At the WC level, HfFeCoNi [Pmm2] shows a theoretical electronic band gap of 0.00 eV.

At the rVV10 level, trigonal Lu₂Ge₂O₅ [P3̄m1] shows a theoretical electronic band gap of 0.81 eV.

According to r2SCAN, orthorhombic Ag₃PS₄ [Pmn2₁] (ε_biax = +1.2% in the (001) plane) has an effective mass of electrons of 0.25 m0.

According to PET-OMat-S (machine-learned potential), chalcopyrite LiInTe₂ has a formation energy from the elements of -0.65 eV per atom.

According to PBE, ScGa2Al3N6 [P3m1] has a ρ of 4.147 g cm⁻³, a mean nearest-neighbour (NN) spacing of 1.936 angstrom, an a-axis length of 3.217 angstrom, a c-axis lattice parameter of 15.61 angstrom and an avg. NN distance at the Sc site (4 neighbors) of 2.052 angstrom.

According to PET-OMat-S (machine-learned potential), FeSi-type RuSi [P2₁3] (+3% strain along [111], no Poisson relaxation) (remark: without LO-TO splitting) has a highest phonon wavenumber at q = 0 (without LO–TO splitting) of 425 cm-1.

At the revTPSS level, monoclinic VOF [P2₁/c] (remark: doubtful: it includes the strain energy of another functional's geometry) shows an energy relative to the R3̄ phase of -68.48 meV/atom.

At the PBE level, tetragonal PtPd [I4₁/amd] (+1.2% [001]/[110] shear strain) shows a near-Fermi-level density of states (DOS, window half-width ≈ 0.2 eV) of 2.001 states/eV per atom, an average electron speed at the Fermi level of 2.627 10⁵ m/s, a strain energy per atom of 0.464 meV/atom and a shear stress τ of 0.855 GPa.

At the PBEsol level, orthorhombic ZrTaSi₂ [Pmc2₁] shows a near-Fermi-level density of states (DOS, window half-width ≈ 0.2 eV) of 0.420 states/eV per atom.

At the PBE+D3(BJ) level, trigonal TiMoS₂Se₂ [P3m1] (at the lattice parameters of WMoS₂Se₂) shows a near-Fermi-level density of states (DOS, window half-width ≈ 0.2 eV) of 0.256 states/eV per atom.

According to SevenNet-l3i5 (machine-learned potential), W3GaC [Pm-3m] has a G_H of 48.55 GPa, an aggregate Young's modulus Y (VRH) of 136.1 GPa, a c11 of 350.0 GPa, a c12 of 172.3 GPa, a c44 of 31.61 GPa and a Poisson's ratio (Voigt–Reuss–Hill average) of 0.402.

According to HSE06, Hg2ZnTe3 [C2] (+0.5% uniaxial strain along [100]) has a theoretical electronic band gap of 1.26 eV.

According to GW (G₀W₀@PBE), trigonal In₂AlAs₃ [P3m1] (uniaxially strained by -1% along [11̄00]) has a theoretical direct band gap of 0.801 eV.

At the WC level, tetragonal ZrTa₇C₈ [I4/mmm] (remark: doubtful: it includes the strain energy of another functional's geometry) shows a formation energy from the elements of -0.77 eV per atom.

According to PBE+U, monoclinic Cd₃MnFeO₅ [Cm] has an a-axis length of 10.31 angstrom, a lattice parameter b of 4.686 angstrom, a c-axis lattice parameter of 7.308 angstrom and a lattice parameter β (conventional cell) of 134.2 degrees.

According to PBE, cubic BaMoO₃ has a lowest zone-center optical phonon frequency (negative if imaginary) of 141.1 cm-1.

At the PET-MAD-S 1.6 (machine-learned potential) level, HfTa2NbSi4 [Pmm2] shows a lowest zone-center optical phonon frequency (negative if imaginary) of -101.7 cm-1.

As measured, MgLa2TiO6 (P21/c) has a static permittivity of 28.4 (powder, Hakki-Coleman microwave resonator). At the PBEsol level, rhombohedral MgLa₂TiO₆ [R3̄] shows a static relative permittivity of 54.9.

According to PBE, a sheet of MoW₃Se₆Te₂ (uniaxial ΔL/L_0 = +2% along the in-plane direction orthogonal to a shortest lattice vector) (remark: doubtful) has a CBM depth below vacuum of 3.45 eV.

According to PBEsol, KTlI2 [P-3m1] has a theoretical electronic band gap of 2.78 eV.

According to LAK, trigonal Zr₂HfO₆ [P3̄m1] has a theoretical direct band gap of 4.375 eV.

According to PBEsol, monoclinic Na₄AgAlSn₂ [C2/m] (uniaxially strained by -1% along [001]) has a first-shell Ag bond distance (max.) of 2.762 angstrom and a mean ε_trans of 0.241 %.

According to revPBE, monoclinic MgCu₃O₄ [Cm] (under an applied pressure of 5 GPa) has a near-Fermi-level density of states (DOS, window half-width ≈ 0.2 eV) of 1.010 states/eV per atom.

At the PBEsol+D3(BJ) level, TlSbO2 [P4mm] shows a volume per atom of 17.1 Å³ per atom.

According to PBEsol, tetragonal HfVS₄ [I4̄m2] (under an applied pressure of 5 GPa) has a theoretical electronic band gap of 0.00 eV.

According to optB88-vdW, Na2O [Fm-3m] (+4.5% shear strain between [001] and [110]) has an effective mass of electrons of 0.33 m0.

According to MACE-MPA-0 (machine-learned potential), a sheet of NbTeSe has a formation energy from the elements of -0.64 eV per atom.

According to PBE+U, orthorhombic Na₂ScMnF₇ [Ima2] has a net magnetic moment μ of 0.00 μB per atom.

Experiment gives InSe (R3m) a band gap of 1.25 eV (γ, single crystal, 298 K, PL peak energy, exfoliated multilayer flake about 20 nm thick, photoluminescence). At the HSE06@PBE level, γ-InSe [R3m] shows a theoretical electronic band gap of 0.85 eV.

At the PBEsol level, SnGeSi4N8 [Pm] (-1.5% uniaxial strain along [001]) shows an a-axis length of 7.758 angstrom, a lattice parameter b of 3.021 angstrom, a c-axis lattice parameter of 7.782 angstrom, a ρ of 4.277 g cm⁻³, a mean nearest-neighbour (NN) spacing of 1.759 angstrom and a shortest N–X distance (X in the first shell) of 1.691 angstrom.

At the PET-MAD-S 1.6 (machine-learned potential) level, IrCu2Al6 [I4/mmm] (at 3 GPa) shows a volume per atom of 15.9 Å³ per atom.

According to PBEsol, monoclinic VCuI₂F [C2/m] has a volume per atom of 22.3 Å³ per atom.